First-principles data

sX-LDA predicts that cubic WN2 (#227) has a calculated direct band gap of 0.978 eV.

CAM-B3LYP predicts that rhombohedral CsIrS2 (#166) has a calculated direct band gap of 5.448 eV.

As measured, unstrained SiO2 (P42/mnm) has an optical gap of 8.75 eV (single crystal, 290 K, optical absorption threshold). HISS predicts that tetragonal SiO2 (#122) (uniaxial [110] strain of +3%) has a calculated direct band gap of 8.365 eV.

sX-LDA predicts that orthorhombic Al2ZrO5 (#63) ((001) plane strained biaxially by -1%) has a calculated direct band gap of 6.490 eV.

r2SCAN0 gives trigonal ordered Hf0.5Ti0.5S2 (#164) ((0001) plane strained biaxially by +3.6%) a calculated direct band gap of 1.936 eV.

DFT-HSE06 predicts that trigonal ScTlGeF6 (#149) has a calculated direct band gap of 5.751 eV.

HSE06+D3(BJ) predicts that orthorhombic Y4Se3SCl4 (#42) has a calculated direct band gap of 3.337 eV.

HSEsol predicts that Mg2ZnO3 (I4/mmm) (+1.6% uniaxial strain along [001]) has a calculated direct band gap of 4.982 eV.

DFT-HSE06 predicts that LiCu2BiS4 (I-42m) (+1.5% biaxial strain in the (001) plane) (remark: doubtful) has a calculated direct band gap of 0.257 eV.

rMS-RPBEl gives orthorhombic ordered Sc0.25Al0.5Ga0.25N (#25) (constrained to the YAl2GaN4 lattice) a calculated direct band gap of 2.815 eV.

LC-ωPBE predicts that tetragonal Rb2K2OBr2 (#139) has a calculated direct band gap of 7.381 eV.

DFT-r2SCAN gives orthorhombic ordered Cd0.5Zn0.5Se0.5Te0.5 (#25) a calculated direct band gap of 1.015 eV.

MS2 predicts that RbNaAsH (P3m1) (on the lattice of CsNaAsH) has a calculated direct band gap of 1.076 eV.

Measurements on CdI2 (P63mc) find a smallest direct gap of 3.8 eV (at an unstated temperature, by optical reflectivity, on a single crystal). rev-vdW-DF2 gives 2H-CdI2 (P-3m1) a calculated direct band gap of 2.350 eV.

HISS predicts that cubic KAg3ZrSe4 (#215) (uniaxial [110] strain of +0.8%) has a calculated direct band gap of 3.213 eV, a total energy per atom referenced to zero strain of 0.073 meV/atom and a tension-positive uniaxial stress of 0.096 GPa.

DFT-HSE06 gives monoclinic SrBiBS4 (#12) (+2.4% (100) biaxial strain, out-of-plane dimension fixed) a calculated direct band gap of 2.809 eV.

HLE17 gives tetragonal Ca4AsSeSCl (#119) (uniaxial strain ∥ [100]: +1%, transverse dimensions constant) a calculated direct band gap of 1.954 eV.

DFT-HSE06 gives trigonal Cs2ScLuS4 (#164) a calculated direct band gap of 3.685 eV.

DFT-PBEsol predicts that tetragonal ordered Mg0.5Hg0.5SiSb2 (#82) has a calculated direct band gap of 0.215 eV.

DFT-PBEsol predicts that CaPbF6 (Fm-3m) (at 6 GPa) has a calculated direct band gap of 4.212 eV.

B1WC predicts that tetragonal ordered Cs0.5Na0.5MgSb0.25As0.75 (#107) ((001) plane strained biaxially by -3.6%) has a calculated direct band gap of 1.577 eV.

r2SCANh gives trigonal B3PAsSb (#156) a calculated direct band gap of 2.292 eV.

sX-LDA gives hexagonal CuF3 (#182) ((10-10) plane strained biaxially by -1%) a calculated direct band gap of 0.335 eV.

MN15 predicts that monoclinic ordered AgAlSe1.5Te0.5 (#5) ((001) plane strained biaxially by -1%) has a calculated direct band gap of 3.517 eV.